Calculated properties

Calculations on Rb2ScAgBr6 (I4/mmm, #139) with DFT-HSE06 yield a theoretical band gap of 4.16 eV. With r2SCAN+rVV10, we obtain for TiSiO4 (C2, #5) a volume of 16.4 Å³/atom. With PBE+D3(BJ)+SOC, we obtain for ordered In0.5Ga0.5P (Pmc2_1, #26) (remark: doubtful: it includes the strain energy of another functional's geometry) an energy of formation of -0.27 eV/atom. Calculations on AlIn2GaN4 (Cm, #8) with PET-MAD-S 1.6+D3(BJ) (machine-learned potential) yield an energy of formation of -0.62 eV/atom. With DFT-PBE, we obtain for AlVO4 (I-4m2, #119) a lowest optical phonon at the zone centre (negative if imaginary) of -300.7 cm⁻¹. With r2SCAN+rVV10, we obtain for h-BN (P63/mmc) a theoretical band gap of 4.11 eV. Measurements on it find a band gap of 6.0 eV (hexagonal, direct). Calculations on an atomically thin sheet of ordered SnS1.5Se0.5 with DFT-PBE (remark: doubtful) yield an ionization energy of 6.49 eV. With PW91, we obtain for ordered Ta0.25Nb0.75S2 (P2/m, #10) (remark: doubtful: it includes the strain energy of another functional's geometry) an energy of formation of -0.87 eV/atom. With PET-OMat-S (machine-learned potential), we obtain for Cu2Co5Ni (P4/mmm, #123) a lowest optical phonon at the zone centre (negative if imaginary) of 75.29 cm⁻¹. With DFT-PBE, we obtain for MnTe (P6_3/mmc, #194) (+3% biaxial strain parallel to (11-20), zero out-of-plane strain) (remark: doubtful) a density of states within about 0.2 eV of the Fermi level of 0.208 states/eV per atom. With PBE+U, we obtain for CsCr4O8 (I4/m, #87) a lattice constant a of 10.05 Å and a lattice constant c of 3.063 Å. Calculations on Mg4HfSiO8 (C2/m, #12) with MACE-MPA-0 (machine-learned potential) yield a volume of 11.0 Å³/atom. With DFT-PBE, we obtain for B20 CoSi (P213) (remark: without LO-TO splitting) a top optical phonon of 424 cm-1. Experiment gives it a highest zone-centre phonon of 420 cm⁻¹ (single crystal, infrared reflectivity). Calculations on an atomically thin sheet of Sb2Se2Te (+1.5% in-plane biaxial strain) with DFT-HSE06 (remark: doubtful) yield an electron affinity of 5.05 eV. With DFT-PBEsol, we obtain for Mg4Ta2S9 (P-3c1, #165) a mean electron mass of 0.47 m_e. With PET-OMat-S (machine-learned potential), we obtain for Sr2Ag5Zn5 (P6mm, #183) ((0001)-plane biaxial strain: +1%) an energy relative to the unstrained cell of 1.075 meV/atom and a mean in-plane stress, positive in tension of 0.811 GPa. With DFT-PBEsol, we obtain for NiFe2 (P-3m1, #164) a net moment of 1.88 μB/atom. Calculations on Cr (Im-3m) with MEAM (force field) yield a volume of 12.0 Å³/atom. Experiment gives Cr (Im-3m) a volume of 11.99 Å³/atom (diffraction). Calculations on LiAu2 (P-3m1) with DFT-PBE yield a volume of 16.5 Å³/atom. Calculations on CoFe (Imma) (+1.6% biaxial strain in the (001) plane, other dimensions held) with MACE-MPA-0 (machine-learned potential) yield an energy relative to the unstrained cell of 8.790 meV/atom and a mean in-plane stress, positive in tension of 7.287 GPa. Calculations on As3N5 (Imm2, #44) with DFT-r2SCAN yield a volume of 11.4 Å³/atom. Calculations on ZrWN2 (R-3m) with DFT-r2SCAN yield a theoretical band gap of 0.00 eV. Calculations on BaBe3O4 (P-62c, #190) with MACE-MPA-0 (machine-learned potential) (remark: without LO-TO splitting) yield a top optical phonon of 875 cm-1. Calculations on Mn2CoPd (P4/mmm) with DFT-r2SCAN yield a density of states within about 0.2 eV of the Fermi level of 0.399 states/eV per atom, a mean Fermi velocity of 4.969 10⁵ m/s and a largest spin moment on one atom of 3.798 μB. With DFT-PBE, we obtain for ordered CdSe0.5S0.5 (Ima2, #46) an energy relative to the P-4m2 order of 0.976 meV/atom. With DFT-PBEsol, we obtain for Ti (Fm-3m, #225) an elastic Debye temperature of 367.1 K. As measured, Ti (P63/mmc) has a Debye temperature of 420 K (compiled low-temperature limit). Calculations on β-Ge3N4 (P63/m) (-2.25% uniaxial strain along [1-100], other dimensions held) with DFT-PBEsol yield a uniaxial stress, positive in tension of -6.701 GPa. Calculations on TaTiO4 (Cmmm, #65) with DFT-r2SCAN yield a density of 7.199 g/cm³, a mean distance to the nearest neighbour of 2.005 Å, a lattice constant a of 6.609 Å, a lattice constant b of 6.752 Å, a lattice constant c of 3.028 Å and a mean distance from the Ti site to its 6 nearest neighbours of 2.014 Å. Calculations on SrNiOTe (Cmcm, #63) (at 2 GPa) with r2SCAN+SOC (remark: doubtful: the average over energy may be far from the value at the Fermi level itself, and can even change the other way) yield a density of states within about 0.2 eV of the Fermi level of 0.265 states/eV per atom. Calculations on Hf3ScTi4Si8 (Pm, #6) with DFT-PBEsol yield a mean distance from the Sc site to its 7 nearest neighbours of 2.712 Å. Calculations on SrAl2SnO6 (R32) with LAK (remark: doubtful: it includes the strain energy of another functional's geometry) yield an energy of formation of -2.71 eV/atom. With DFT-PBEsol, we obtain for La3Mo2N3O4 (I-4m2) an energy of formation of -2.13 eV/atom.